## BiNbO4 (space group Pnna)
B3LYP results
mean atomic volume: 14.6 Å³/atom
experiment: volume = 13.83 Å³/atom (diffraction)

## orthorhombic OsNaO₃ (space group Pnma)
B3LYP results
mean atomic volume: 11.1 Å³/atom

## cubic GaMnFe₂ (space group Fm3̄m)
LDA results
mean atomic volume: 10.7 Å³/atom

## trigonal Zn₂CaP₂ (space group P3̄m1)
vdW-DF-cx results
mean atomic volume: 18.6 Å³/atom
experiment: volume = 19.31 Å³/atom (diffraction)

## Heusler AlVMn₂ (space group Fm3̄m)
PBEsol results
mean atomic volume: 11.8 Å³/atom

## tetragonal trinickel phosphide (Ni₃P) (space group I4̄)
PBE+D3 results
mean atomic volume: 10.6 Å³/atom
experiment: volume = 10.98 Å³/atom (diffraction)

## monoclinic strontium magnesium fluoride (SrMgF₄) (space group P2₁)
MS2 results
mean atomic volume: 13.2 Å³/atom
experiment: volume = 13.31 Å³/atom (298 K, diffraction)

## titanium silicon carbide MAX phase
r2SCAN+D3 results
mean atomic volume: 11.8 Å³/atom
experiment: volume = 11.89 Å³/atom (diffraction)

## AlB2-type titanium diboride
optB88-vdW results
mean atomic volume: 8.6 Å³/atom
experiment: volume = 8.59 Å³/atom (diffraction)

## monoclinic Rb₄GeP₄S₁₂ (space group C2/c)
rev-vdW-DF2 results
mean atomic volume: 26.9 Å³/atom
experiment: volume = 27.35 Å³/atom (293 K, diffraction)

## monoclinic zirconium triselenide (ZrSe₃) (space group P2₁/m)
LAK results
mean atomic volume: 26.0 Å³/atom
experiment: volume = 23.74 Å³/atom (diffraction)

## CrAs (space group Pnma)
r2SCAN+D4 results
mean atomic volume: 16.4 Å³/atom
experiment: volume = 15.57 Å³/atom (diffraction)

## titanite-type CaSi2O5 (space group C2/c), on the r2SCAN structure
AFQMC results
remark: in a supercell of 16 atoms, carried to the infinite crystal by the RPA
mean atomic volume: 10.1 Å³/atom
experiment: volume = 10.00 Å³/atom (diffraction)

## chalcopyrite ZnGeAs2 (space group I-42d)
HSE06+D3 results
mean atomic volume: 21.8 Å³/atom
experiment: volume = 22.40 Å³/atom (diffraction)

## inverse spinel nickel ferrite (space group Imma)
r2SCAN+U, at 300 K with vibrations results
mean atomic volume: 10.5 Å³/atom

## farringtonite (magnesium phosphate)
PBE results
mean atomic volume: 12.7 Å³/atom
experiment: volume = 12.18 Å³/atom (diffraction)

## orthorhombic FeBiBa₂S₅ (space group Pnma)
B3LYP results
mean atomic volume: 29.1 Å³/atom
experiment: volume = 26.52 Å³/atom (293 K, diffraction)

## monoclinic Sn₂K₂S₅ (space group C2/c)
HSEsol results
mean atomic volume: 26.1 Å³/atom

## YbP (space group Fm-3m)
rVV10 results
mean atomic volume: 22.4 Å³/atom
experiment: volume = 21.39 Å³/atom (diffraction)

## monoclinic InRbS₂ (space group C2/c)
HSE06 results
mean atomic volume: 30.5 Å³/atom
experiment: volume = 29.33 Å³/atom (diffraction)

## berthierite (FeSb₂S₄)
HSE06 results
mean atomic volume: 23.0 Å³/atom
experiment: volume = 21.77 Å³/atom (diffraction)

## Pr3Ga3Ge2O10S3 (space group P-62c)
B3LYP results
mean atomic volume: 16.2 Å³/atom

## cubic gadolinium hexaboride (GdB₆) (space group Pm3̄m)
HSE06 results
mean atomic volume: 9.8 Å³/atom
experiment: volume = 9.93 Å³/atom (diffraction)

## rhombohedral thallium(I) oxide (Tl₂O) (space group R3̄m)
r2SCAN results
mean atomic volume: 23.8 Å³/atom
experiment: volume = 22.51 Å³/atom (diffraction)

## B3 beryllium telluride
B3LYP results
mean atomic volume: 23.2 Å³/atom

## CaF2 (space group Fm-3m)
PBE+D3 results
mean atomic volume: 13.6 Å³/atom
experiment: volume = 13.50 Å³/atom (100 K, diffraction)

## V6O13 (space group C2/m)
revPBE results
mean atomic volume: 11.9 Å³/atom
experiment: volume = 11.49 Å³/atom (diffraction)

## h-holmium manganite
revPBE+D3 results
mean atomic volume: 12.3 Å³/atom
experiment: volume = 12.43 Å³/atom (diffraction)

## NaSb (space group P21/c)
PBE results
mean atomic volume: 30.5 Å³/atom
experiment: volume = 29.80 Å³/atom (diffraction)

## half-Heusler NiYSb
r2SCANh results
mean atomic volume: 21.0 Å³/atom
experiment: volume = 20.96 Å³/atom (diffraction)

## monoclinic MoAg₂I₄O₁₄ (space group C2/c)
rVV10 results
mean atomic volume: 14.9 Å³/atom
experiment: volume = 14.80 Å³/atom (293 K, diffraction)

## CePO4 (space group P21/c)
HSEsol results
mean atomic volume: 12.3 Å³/atom
experiment: volume = 12.37 Å³/atom (diffraction)